Calculated properties

Formula, Symmetry, System, Functional, Remark, Result, expt.
PtCoO2, R-3m, "Ag substituting for Pt, 1 in 7", PBEsol, "doubtful: the average over energy may be far from the value at the Fermi level itself, and can even change the other way", average DOS within approximately ±0.4 eV of the Fermi level 0.261 states/eV per atom, -
orthorhombic perovskite scandium chromite(001), -, slab thickness = 5.0 Å, HSE06, not the ground state, EA 3.05 eV, -
Y2ScInN4, R3m, "Al substituting for In, 1 in 4", r2SCAN, -, energy of substitution -1.65 eV, -
AlAu(101), P4/nmm, slab thickness = 8.8 Å, PBEsol, -, γ_surf 1.26 J m-2, -
chalcopyrite CuBS2, -, "Se dopant on a Cu site, site fraction 1/8", r2SCAN, -, total spin moment ms of the cell 1 Bohr magnetons; largest atomic spin magnetic moment 0.320 Bohr magnetons, -
CoCrO4, C2/c, "Nb substituting for Cr, 1 in 6", PBEsol, doubtful: the cell isn't fully relaxed, energy of substitution -1.80 eV, -
ordered Cd0.5Zn0.5Se(100), Pmn21, slab thickness = 8.2 Å, rev-vdW-DF2, -, calculated lowest direct band-gap energy E_dir 1.640 eV, "bulk Cd0.5Zn0.5Se (alloy, F-43m): band gap 2.1 eV (experimental value quoted from Adachi's 2009 compilation)"
Al7Rh2Ru5, P2/m, "Cu dopant on a Ru site (site 2 of 3), site fraction 1/10", BEEF-vdW, -, energy of substitution 0.28 eV, -
D03 trimanganese silicide, -, "Zn dopant on a Si site, site fraction 1/8", PBEsol+DMFT, -, largest paramagnetic-state d-shell local moment at long times 2.394 Bohr magnetons; maximum instantaneous local moment of a d shell 2.837 Bohr magnetons, -
SnCo8, I4/mmm, -, MACE-MPA-0 (machine-learned potential), -, bulk modulus B 168 GPa, -
tristrontium dibismuthide, R-3, -, PBEsol, -, bulk modulus B 29 GPa, -
AgCu6, R-3, "Zn substituting for Ag, 1 in 4", r²SCAN+SOC, -, average DOS within approximately ±0.4 eV of the Fermi level 0.283 states/eV per atom, -
EuFCl, P4/nmm, -, r2SCAN, -, largest atomic spin magnetic moment 6.848 Bohr magnetons, -
RhCu5, R32, "(10-10) surface, 6.4 Å film", r2SCAN, -, γ_surf 1.94 J m-2, -
C38-type manganese aluminum germanide, -, -, PBEsol, -, lattice parameter a 3.850 Å; c 5.820 Å; mass density 5.949 g/cm³; average nearest-neighbor distance 2.505 Å; mean interatomic distance between germanium and its 9 nearest neighbouring atoms 2.601 Å, "a = 3.914, c = 5.933 Å (Cu2Sb type), density 5.65 g/cm³ (tetragonal)"
CuBaGe3, I4mm, -, r²SCAN+SOC, -, atomic volume 21.2 Å^3/atom, -
WV(100), Cmmm, slab thickness = 10.7 Å, r²SCAN+D3(BJ)-ATM, -, net magnetic moment μ 0.36 μB/atom, -
VBa2N3, Cmcm, "neutral Ba-site vacancy, simulation box of 36 atoms", r²SCAN+rVV10, -, total spin moment ms of the cell 2 Bohr magnetons; largest atomic spin magnetic moment 0.341 Bohr magnetons, -
Nb2C, P-3m1, "(10-10) surface, 5.4 Å film", PBEsol, -, γ_surf 3.34 J m-2, -
Cu2SrBa3O6, C2, -, MACE-MPA-0 (machine-learned potential), -, formation energy from the elements -2.09 eV/atom, -
Lu2Si2O7, P21/m, "N substituting for O (site 5 of 5), 1 in 28", PBEsol, -, calculated width of the largest electronic gap close to EF 3.511 eV; calculated highest occupied to lowest unoccupied eigenvalue gap 0.510 eV, "undoped Lu2Si2O7 (C2/m): optical gap 7.15 eV (10 K, exciton peak in synchrotron VUV luminescence excitation)"
Ir2FeMg, Fm-3m, -, r2SCAN, -, lattice parameter a 6.065 Å, -
Hf3Fe2In, P4/mmm, "(110) surface, 12.9 Å film", PBEsol, -, average DOS within approximately ±0.2 eV of the Fermi level 0.764 states/eV per atom, -
MnAl12, Im-3, "Cd substituting for Al, 1 in 24", PBEsol, -, energy of substitution 0.60 eV, -
SnGa2I6, R3, "2D sheet, layer number N = 1", r²SCAN+D3(BJ), -, energy of cleavage 0.17 J m-2, -
CoAsO4, C2/m, "2D sheet, layer number N = 1", r²SCAN+D3(BJ), -, formation energy from the elements -1.23 eV/atom, -
Pb2CaTe3, -, "(010)-oriented slab, thickness of about 10 Å, with substitution of the outermost Ca by Sr", HSE06, -, calculated band gap 1.51 eV, -
InNbO4, P2/c, "(010) surface, 5.8 Å film", HSE06, -, E_vac − E_VBM 8.22 eV, -
PtCo3Rh2Al6, Amm2, -, HISS, doubtful: it includes the strain energy of another functional's geometry, "energy of mixing ΔE_mix (reference states: PtCo5Al6 and PtRh5Al6, both in space group Cmmm) -61.23 meV per atom", -
CoCuLuP2(100), I-4m2, slab thickness = 5.6 Å, MACE-MPA-0 (machine-learned potential), -, γ_surf 1.35 J m-2, -
chalcopyrite cadmium germanium arsenide, -, "S dopant on an As site, site fraction 1/16", HSE06, -, calculated width of the largest electronic gap close to EF 0.306 eV; calculated highest occupied to lowest unoccupied eigenvalue gap 0.000 eV, "undoped CdGeAs2 (chalcopyrite, I-42d): band gap 0.53 eV (298 K)"
ZnBi2F12, P-1, -, LDA, doubtful, hole conductivity effective mass (directional harmonic mean) 6.978 m0, -